Calculated properties

MACE-MPA-0 (machine-learned potential) run on ordered Ga0.5Al0.5P [Pm] finished: volume = 20.8 Å³ per atom
PET-OMat-S (machine-learned potential) run on Cu2Ag [P-3m1] finished: volume = 14.0 Å³ per atom
SevenNet-0+D3(BJ) (machine-learned potential) run on tetragonal strontium stannate finished: volume = 13.5 Å³ per atom; vs measured: SrSnO3 (Pnma): volume 13.13 Å³/atom (diffraction)
DFT (PBE) run on VTi3O8 [Cm] finished: volume = 12.0 Å³ per atom